{"compound": "Magnéli phase Ti4O7", "method": "revTPSS", "net spin moment [μB/atom]": 0.08}
{"compound": "T′-Nd2CuO4", "method": "BEEF-vdW", "remark": "4f moments left out", "net spin moment [μB/atom]": 0.02}
{"compound": "half-Heusler TiNiSb", "method": "GGA-PBE", "net spin moment [μB/atom]": 0.00}
{"compound": "europium selenide EuSe2", "space_group": "No. 140", "method": "HSE06+D3", "net spin moment [μB/atom]": 2.33, "experiment": "saturation moment per atom = 2.333 μB (tetragonal, single crystal, in a saturating field, 2 K, isothermal magnetisation)"}
{"compound": "ZnMn2O4", "space_group": "I41/amd", "method": "AM05", "remark": "in its own antiferromagnetic order", "net spin moment [μB/atom]": 0.00}
{"compound": "Cl1 O1 Ti1", "space_group": "No. 59", "method": "vdW-DF2", "remark": "in its own antiferromagnetic order", "net spin moment [μB/atom]": 0.00}
{"compound": "chalcopyrite MnGeAs2", "method": "optB88-vdW", "remark": "in its own antiferromagnetic order", "net spin moment [μB/atom]": 0.00}
{"compound": "face-centered cubic Pt", "method": "r2SCAN+D4", "net spin moment [μB/atom]": 0.00}